DFT results

rocksalt strontium oxide [Fm-3m, cubic] by GGA-PBEsol => atomic volume 17 Å³/atom [experimental value: volume = 17.19 Å³/atom (298 K, diffraction)]
rhombohedral ordered Mg0.75Cd0.25S [R-3m, rhombohedral] by optPBE-vdW => atomic volume 19 Å³/atom
monoclinic AlB3N4 [Cm, monoclinic], under uniaxial strain of -0.8% in the [100] direction by rev-vdW-DF2 => atomic volume 9 Å³/atom
monoclinic Se7Y4Zn [Cm, monoclinic] by GGA-PBEsol => harmonic mean of the directional hole effective masses 0.504 m_e, isotropic shear modulus μ (Hill approximation) 29.92 GPa, Young's modulus (Voigt–Reuss–Hill average) 78.34 GPa, Poisson's ratio (Hill) 0.309, polycrystalline P-wave velocity 4.383 km/s
rhombohedral Nb2O8Pb3 [R-3m, rhombohedral], same cell size and shape as Ba3Nb2O8 by r2SCAN meta-GGA => lowest zone-center optical phonon frequency (negative if imaginary) -58.25 cm⁻¹
ZrTi2B6 [R-3m] by HSE06 hybrid DFT (remark: without LO-TO splitting) => highest phonon wavenumber at q = 0 (without LO–TO splitting) 900 cm⁻¹
hexagonal CNbRuTi [P-6m2, hexagonal] by SCAN+rVV10 => density of states within about 0.2 eV of the Fermi energy 0.541 states/eV per atom
hexagonal CSi3 [P-6m2, hexagonal], (0001) plane strained biaxially by +2.25% by DFT-LDA => density of states within about 0.2 eV of the Fermi energy 0.134 states/eV per atom
hexagonal GeNi3Si2Ti3 [P-62m, hexagonal], same cell size and shape as Ti3Pd3GeSi2 by GGA-PBEsol (remark: doubtful) => electron-phonon resistivity at 300 K 189 μΩ cm
orthorhombic B2S4Sr [Cccm, orthorhombic] by GGA-PBEsol => isotropic shear modulus μ (Hill approximation) 26.97 GPa, Young's modulus (Voigt–Reuss–Hill average) 68.05 GPa, Poisson's ratio (Hill) 0.262, polycrystalline P-wave velocity 5.299 km/s, polycrystalline shear wave velocity 3.011 km/s
Au3NbSeTe3 [R3m] by PBEsol+U => harmonic mean of the directional hole effective masses 0.291 m_e
tetragonal MgNiSc [I4mm, tetragonal] by GGA-PBEsol => lowest zone-center optical phonon frequency (negative if imaginary) 182.0 cm⁻¹, basal-plane resistivity due to electron-phonon scattering at 300 K 16.74 μΩ cm, ρph(300 K) along c 17.57 μΩ cm, electron-phonon coupling constant λ 0.317, electron MFP at 300 K 8.079 nm
AgCu5 [P4/mmm], +0.75% uniaxial strain along [110] by HSE06 hybrid DFT => calculated bandgap energy 0.0 eV
orthorhombic FeMnNi4Pt2 [C222, orthorhombic] by GGA-PBEsol => enthalpy of formation -0.1 eV/atom
tetragonal AgBGeO4 [I-4, tetragonal] by GGA-PBEsol => enthalpy of formation -1.6 eV/atom
InSeO3F [P21/m] by GGA-PBEsol => direction-averaged optical dielectric constant 3.424, static refractive index n(0) averaged over directions 1.850
rhombohedral AlB2GaN4 [R3m, rhombohedral], under 9 GPa by r2SCAN meta-GGA => lowest zone-center optical phonon frequency (negative if imaginary) 124.7 cm⁻¹, average lattice thermal conductivity at 300 K 39.83 W/mK, κL perpendicular to c at 300 K 47.57 W/mK, average lattice thermal conductivity of the isotopically pure crystal at 300 K 41.59 W/mK
trigonal Bi3Sb2Se [P-3m1, trigonal] by SCAN => density of states within about 0.2 eV of the Fermi energy 0.597 states/eV per atom
monoclinic Li2PbSe4Th [P2/m, monoclinic] by r2SCAN meta-GGA => electron band mass 0.86 m_e
HfS3 [P21/m], +1.8% shear strain between [100] and [010] by rVV10 => calculated smallest valence-to-conduction band gap at the same k-point 1.175 eV [experimental value: HfS3 (monoclinic ZrSe3-type, P21/m): smallest direct gap = 2.3 eV (nanostructure, UV-vis-NIR absorption)]
BaSr2Zn [P4/mmm] by HSE06 hybrid DFT (remark: without LO-TO splitting) => highest phonon wavenumber at q = 0 (without LO–TO splitting) 99 cm⁻¹
tetragonal ordered Cd0.75Zn0.25Se [I-42m, tetragonal] by HSE06 hybrid DFT => enthalpy of formation -0.8 eV/atom
monoclinic InSn2Te3 [C2/m, monoclinic] by HSE06 hybrid DFT => calculated bandgap energy 0.0 eV
AlIn2GaO4F4 [Cm] by GGA-PBEsol => enthalpy of formation -2.2 eV/atom
hexagonal CoGe2 (cobalt digermanide) [P-62m, hexagonal] by mTASK => magnetization M 0.3 Bohr magnetons per atom
monoclinic MgSiAs2 (magnesium silicon arsenide) [Cm, monoclinic] by optB88-vdW (remark: doubtful: it includes the strain energy of another functional's geometry) => enthalpy of formation -0.3 eV/atom
tetragonal AgGaHg2O4 [I-42m, tetragonal] by SevenNet-0 (machine-learned potential) => enthalpy of formation -0.7 eV/atom
orthorhombic Au3Ba2Ge [Pmm2, orthorhombic] by HSE06 hybrid DFT => calculated bandgap energy 0.0 eV
orthorhombic BaZnO2 (barium zincate) [Cmcm, orthorhombic], (001) plane strained biaxially by -1% by M06-SX => calculated bandgap energy 4.3 eV
Ir2CuZn5 [I4/mmm] by HSE06 hybrid DFT => atomic volume 14 Å³/atom
rhombohedral AsBeCs2PRb2 [R3m, rhombohedral], (0001) plane strained biaxially by +2.25% by r2SCAN+D3(BJ)-ATM => E_strain 4.048 meV atom⁻¹, direction-averaged in-plane stress σip (positive for tension) 0.706 GPa
beta-zirconium molybdate, under uniaxial strain of -1% in the [100] direction by PET-MAD-S 1.6 (machine-learned potential) => E_strain 0.382 meV atom⁻¹, uniaxial normal stress (compression negative) -0.858 GPa